| Formula | Space group | System | experimental value | Functional | Result |
|---|---|---|---|---|---|
| AlInNSb | #156 | - | - | PBE+D3(BJ) | lowest optical phonon frequency at Γ (imaginary shown as negative) 60.33 cm^-1 |
| SnGeSi6 | P-42m | +1.5% uniaxial strain along [110] | - | PBE | lowest optical phonon frequency at Γ (imaginary shown as negative) 84.53 cm^-1 |
| Cu2O4PbTi | #119 | - | - | MACE-MPA-0 (machine-learned potential) | lowest optical phonon frequency at Γ (imaginary shown as negative) -168.3 cm^-1 |
| Bi5Sb3 | #160 | - | - | MACE-MPA-0 (machine-learned potential) | lowest optical phonon frequency at Γ (imaginary shown as negative) 24.44 cm^-1 |
| SSe2Y2 | #187 | -1% biaxial strain in the (0001) plane | - | PBEsol | lowest optical phonon frequency at Γ (imaginary shown as negative) -92.39 cm^-1; mean clamped-ion dielectric constant 6.505 |
| macedonite (lead(II) titanate) | - | - | electronic permittivity 7 (300 K), refractive index 2.668 (ceramic, at 633 nm, 300 K, ellipsometry) | PBEsol | lowest optical phonon frequency at Γ (imaginary shown as negative) 89.30 cm^-1; mean clamped-ion dielectric constant 7.189; n_∞ (orientational average) 2.681; double refraction (n_e − n_o) -0.110 |
| GeTi | #186 | on the lattice of SnGe | - | PBE | lowest optical phonon frequency at Γ (imaginary shown as negative) 56.57 cm^-1 |
| KO3RbSn2 | #166 | +1.6% biaxial strain in the (0001) plane, other dimensions held | - | LDA | lowest optical phonon frequency at Γ (imaginary shown as negative) -83.31 cm^-1 |